Task: estimate the HSE06 result for Sr₃Ti₂SnO₉ [P3̄m1] (-3.6% uniaxial deformation along [112̄0], cell otherwise fixed).
Answer: calculated lowest direct band-gap energy E_dir 4.400 eV

Q: What does DD-RSH-CAM+SOC give for Ga₄NAs₂Sb [I4̄2m]?
A: The calculated lowest direct band-gap energy E_dir is 0.880 eV.

Q: What does HSE06 give for Al₃P₂As [I4̄m2] (+1.5% equibiaxial strain in (001))?
A: The calculated lowest direct band-gap energy E_dir is 2.574 eV, the elastic strain energy is 3.772 meV/atom and the average in-plane normal stress (+ tensile, − compressive) is 1.912 GPa.

Q: What does HSE06 give for KAgZn₃O₄ [Cm] (+2.4% equibiaxial strain in (010))?
A: The calculated lowest direct band-gap energy E_dir is 1.629 eV, the elastic strain energy is 7.539 meV/atom and the average in-plane normal stress (+ tensile, − compressive) is 3.549 GPa.

Q: What does HSE06 give for SnGeSi4 [P3m1] (-1.6% uniaxial strain along [0001]) (remark: doubtful)?
A: The calculated lowest direct band-gap energy E_dir is 0.420 eV.

Q: What does DD-PBE0+SOC give for BeZn₂HgTe₄ [P4̄2m]?
A: The calculated lowest direct band-gap energy E_dir is 1.276 eV.

Q: What does PBE0 give for Sn₂HfSiO₈ [Imm2]?
A: The calculated lowest direct band-gap energy E_dir is 4.579 eV.

Task: estimate the r2SCAN result for ZnGa₂GeN₄ [I4̄2m] (+4.5% equibiaxial strain in (001)).
Answer: calculated lowest direct band-gap energy E_dir 1.659 eV
Experiment gives unstrained ZnGa2GeN4 (alloy, P63mc) a band gap of 3.02 eV.

Task: estimate the DD-RSH-CAM result for CaMg₂CdO₄ [Cmmm] (-1.5% equibiaxial strain in (001)).
Answer: calculated lowest direct band-gap energy E_dir 6.087 eV

Q: What does WC give for CsYIn₂Br₆ [R3] (lattice parameters set to CsLaIn₂Br₆ values)?
A: The calculated lowest direct band-gap energy E_dir is 3.092 eV.

Q: What does HSE06 give for Li₃Cl₂At [Imm2] (+2.4% equibiaxial strain in (001), other strain components zero)?
A: The calculated lowest direct band-gap energy E_dir is 4.204 eV.

Task: estimate the r2SCAN+D3(BJ)-ATM result for LiO [P4₂/mnm] (external pressure of 12 GPa).
Answer: calculated lowest direct band-gap energy E_dir 4.097 eV
Experiment gives LiO (P63/mmc) at ambient pressure an optical gap of 3.0 eV (powder, 295 K, UV/Vis diffuse reflectance).

Q: What does HSE06 give for BaPtTe [I4₁md] (remark: doubtful: the gap is so narrow that the bands may be crossed or inverted)?
A: The calculated lowest direct band-gap energy E_dir is 0.125 eV.

Task: estimate the HSE06 result for NaSbSe₂ [R3m].
Answer: calculated lowest direct band-gap energy E_dir 1.421 eV
As measured, NaSbSe2 (Fm-3m) has a band gap of 1.3 eV (298 K, approximate).

Task: estimate the LDA result for monoclinic HfO₂ (shear strain of +3% between the [100] and [010] directions).
Answer: calculated lowest direct band-gap energy E_dir 4.046 eV
When unstrained HfO2 (monoclinic, P21/c) is measured, the smallest direct gap is 5.61 eV (powder, 300 K, diffuse reflectance).

Task: estimate the HSE06 result for Sn2ScSbS5 [R3m].
Answer: calculated lowest direct band-gap energy E_dir 0.185 eV

Task: estimate the DSH result for Sr2CdO3 [Imm2] (+2.4% biaxial strain in the (001) plane, other dimensions held).
Answer: calculated lowest direct band-gap energy E_dir 4.080 eV

Q: What does r2SCAN0 give for Si₂CGe [I4̄2d] (-0.75% equibiaxial strain in (001))?
A: The calculated lowest direct band-gap energy E_dir is 2.059 eV.

Task: estimate the PBEsol result for ferruccite (NaBF₄).
Answer: calculated lowest direct band-gap energy E_dir 8.186 eV

Q: What does M06-2X give for CO₂ [Pnma] (external pressure of 3 GPa)?
A: The calculated lowest direct band-gap energy E_dir is 11.33 eV.

Q: What does HSE06 give for KRb₃Ag₄Se₄ [I4mm]?
A: The calculated lowest direct band-gap energy E_dir is 1.388 eV.

Q: What does HSE06 give for ordered In₀.₂₅Al₀.₇₅N [R3m] (+3.6% equibiaxial strain in (0001))?
A: The calculated lowest direct band-gap energy E_dir is 2.535 eV.

Q: What does B3LYP give for ordered Mg₀.₅Cd₀.₅S [P4̄m2]?
A: The calculated lowest direct band-gap energy E_dir is 3.437 eV.

Q: What does HSE06 give for MgCdSi₂P₄ [I4̄]?
A: The calculated lowest direct band-gap energy E_dir is 2.128 eV.

Task: estimate the HISS+SOC result for stannite Cu₂CdSiTe₄ (+2% equibiaxial strain in (110)).
Answer: calculated lowest direct band-gap energy E_dir 1.326 eV, elastic strain energy 6.825 meV/atom and average in-plane normal stress (+ tensile, − compressive) 1.922 GPa

Task: estimate the PBEsol result for Ba2Sb2O7 [Imma] (on the lattice of Sr2Sb2O7).
Answer: calculated lowest direct band-gap energy E_dir 2.005 eV

Task: estimate the PBEsol result for In₂Ga₃AlAs₆ [P3m1] (remark: doubtful: the gap is so narrow that the bands may be crossed or inverted).
Answer: calculated lowest direct band-gap energy E_dir 0.031 eV

Task: estimate the HSE06 result for Mg2CdZnS4 [Cm].
Answer: calculated lowest direct band-gap energy E_dir 3.402 eV, hole effective mass (harmonic mean over directions) 0.599 m0, Voigt–Reuss–Hill shear modulus 22.22 GPa, Hill Young's modulus EH 59.57 GPa, Poisson's ratio νH in the Hill approximation 0.340 and polycrystalline longitudinal sound velocity 5.318 km/s

Q: What does LDA give for BiSF [P6₃mc]?
A: The calculated lowest direct band-gap energy E_dir is 1.766 eV.

Q: What does CAM-B3LYP give for MgBi2O6 [P42/mnm] (+1% biaxial strain in the (001) plane, other dimensions held)?
A: The calculated lowest direct band-gap energy E_dir is 3.898 eV.
Experimentally, unstrained MgBi2O6 (trirutile, P42/mnm) has a band gap of 1.61 eV.

Q: What does TASK give for ScInAl₂N₄ [C2/m] (external pressure of 2 GPa)?
A: The calculated lowest direct band-gap energy E_dir is 2.942 eV.

Task: estimate the HSE06 result for LiBa₄CuC₂O₁₀ [I4̄2m] (ε_[100] = -0.75%, uniaxial).
Answer: calculated lowest direct band-gap energy E_dir 3.463 eV, elastic strain energy 0.309 meV/atom and uniaxial stress (+ tensile, − compressive) -0.943 GPa